DFT results

CoIrLaSi2 (I-4m2, #119), neutral silicon-on-cobalt antisite defect (Si_Co), vs. pure elements, 25 atoms/cell by r2SCAN+rVV10 => formation energy E_f 1.23 eV
NbHf4C5 (I4/m, #87) by PET-OMat-S (machine-learned potential) => C44 160.1 GPa, Poisson's ratio ν_H in the Hill approximation 0.205, longitudinal acoustic velocity (polycrystalline average) 6.394 km/s, v_t (polycrystal) 3.893 km/s, Θ_D (elastic) 555.0 K
Ti2Pd9Ge (P4/mmm), neutral Ge vacancy, 48-atom cell by BEEF-vdW => density of states within about 0.4 eV of the Fermi energy 0.456 states/eV per atom
MoAcGeO6 (P312, #149), neutral germanium self-interstitial (Ge_i), simulation box of 27 atoms by DFT-PBEsol (remark: doubtful) => largest host-atom relaxation distance 0.612 Å
LaAs5 (P2_1/m, #11), phosphorus incorporated on the arsenic sublattice (P_As) (5-fold site), 1 in every 30 substituted by DFT-PBEsol => substitutional energy 0.03 eV
AlVZnO4 (Imma, #74), titanium incorporated on the vanadium sublattice (Ti_V), 1 in every 4 substituted by DFT (r2SCAN) => lattice constant a 5.771 Å, b-axis lattice constant 5.807 Å, c-axis lattice parameter 8.412 Å, mean distance between the dopant and its 6 nearest neighbours 1.983 Å, change in cell volume per atom 0.337 %
LaZn2GeN (Cmcm) by DFT-PBEsol => density of states within about 0.4 eV of the Fermi energy 0.168 states/eV per atom
GaCd2CuTe2S2 (C2, #5) by hybrid DFT (HSE06) => ρ 5.316 g cm⁻³, average nearest-neighbour interatomic distance 2.467 Å, lattice constant a 13.27 Å, b-axis lattice constant 5.973 Å, c-axis lattice parameter 5.930 Å, ∠(a, c) of the conventional cell 115.8 deg
MoCs2OF5 (I4mm, #107), (1 0 0) facet, 12.9-Å-thick slab by r2SCAN+D3(BJ) (remark: doubtful: it includes the strain energy of another functional's geometry) => surface energy 0.19 J/m2
PdRb2Br2ClI (Amm2, #38) by PET-MAD-S 1.6+D3(BJ) (machine-learned potential) => v_t (polycrystal) 1.479 km/s, Θ_D (elastic) 147.2 K
RhCsSe2 (R3m, #160), (11-20) facet, 7.8-Å-thick slab by DFT-PBEsol => computed energy band gap 0.42 eV
MgRh4Zn2Ge (P4/mmm) by DFT (r2SCAN) => average volume per atom 13.6 Å³/atom
Al2RhRu (Fm-3m, #225), neutral vacancy on the rhodium sublattice (V_Rh), vs. pure elements, 32 atoms/cell by r2SCAN-L (remark: doubtful: it includes the strain energy of another functional's geometry) => formation energy E_f 2.83 eV
In3NPSb (Cm, #8), neutral vacancy on the antimony sublattice (V_Sb) (site 1 of 2), vs. pure elements, 36 atoms/cell by r2SCAN+D3(BJ) => formation energy E_f 0.65 eV
Al6NiRh3 (P3m1, #156) by vdW-DF2 (remark: doubtful: it includes the strain energy of another functional's geometry) => E_form -0.77 eV per atom
MgCaLiSiN3 (C2/m, #12), oxygen incorporated on the nitrogen sublattice (O_N) (4-fold site), 1 in every 12 substituted by r2SCANh => computed maximum gap around the Fermi energy 2.304 eV, computed HOMO-LUMO gap 1.390 eV, M_tot per cell 1 Bohr magnetons, largest local magnetic moment (spin contribution) 0.072 Bohr magnetons [experimental value: MgCaLiSiN3 (C2/m): band gap 4.6 eV (powder, doped, UV/vis reflectance edge)]
NiFe2W (I-4m2, #119) by DFT-PBEsol => magnetization M 0.65 μB/atom
CaAs2 (Pnma, #62), (0 1 0) facet, 3.8-Å-thick slab by DFT (r2SCAN) => surface energy 0.58 J/m2
Ti2PdSiGe (Pmc21) by DFT (r2SCAN) => ρ 6.612 g cm⁻³, average nearest-neighbour interatomic distance 2.473 Å, lattice constant a 3.782 Å, b-axis lattice constant 6.347 Å, c-axis lattice parameter 6.337 Å, avg. distance from Si to its 9 NNs 2.574 Å
C15 Al2Sc (Fd-3m, #227), neutral interstitial carbon (C_i), 24-site supercell, μ_Sc at the Sc-rich limit by MACE-MPA-0 (machine-learned potential) => formation energy E_f 1.42 eV
La2ZnCrO6 (R-3), (11-20) surface, 5.5 Å film by HSEsol => magnetization M 0.20 μB/atom
Sn8In4Cu2AuPd (C2/m, #12) by DFT (r2SCAN) => average volume per atom 24.5 Å³/atom
tetradymite-type Sb2SeTe2, bromine incorporated on the tellurium sublattice (Br_Te), 1 in every 14 substituted by r2SCAN+D3(BJ) => computed maximum gap around the Fermi energy 0.255 eV, computed HOMO-LUMO gap 0.000 eV [experimental value: undoped Sb2SeTe2 (R-3m): band gap 0.34 eV (296 K, optical transmission)]
Zn5MgS5Se (R3m, #160), neutral zinc-on-selenium antisite defect (Zn_Se), simulation box of 48 atoms by optB86b-vdW => computed maximum gap around the Fermi energy 1.471 eV, computed HOMO-LUMO gap 0.203 eV
NiPdHf2Si2 (R3m, #160) by hybrid DFT (HSE06) => bulk modulus B_0 160 GPa
Ga2AgRh2 (P4/mbm, #127), (1 0 0) facet, 14.2-Å-thick slab by hybrid DFT (HSE06) (remark: doubtful: it includes the strain energy of another functional's geometry) => surface energy 1.72 J/m2
Ga5In3P6As2 (R3m, #160), neutral vacancy on the indium sublattice (V_In) (site 1 of 3), vs. pure elements, 48 atoms/cell by MACE-MPA-0 (machine-learned potential) => formation energy E_f 2.69 eV
SnAu3Pd4 (I4/mmm, #139), (1 0 0) facet, 8.4-Å-thick slab by r2SCAN+D3(BJ) (remark: doubtful: it includes the strain energy of another functional's geometry) => surface energy 1.65 J/m2
MgYGe (I4/mmm), (001) surface, 22.7 Å film by DFT (r2SCAN) => surface energy 0.93 J/m2
GaAuSc (P6_3/mmc, #194), neutral gallium-on-scandium antisite defect (Ga_Sc), simulation box of 36 atoms by DFT-PBEsol => density of states within about 0.4 eV of the Fermi energy 0.561 states/eV per atom
SnNi6Se2 (I4mm, #107), (1 0 0) facet, 7.3-Å-thick slab by hybrid DFT (HSE06) => workfunction 4.65 eV
CrInS3 (Cmc2_1, #36) by PET-OMat-S (machine-learned potential) (remark: doubtful: it includes the strain energy of another functional's geometry) => E_form -0.57 eV per atom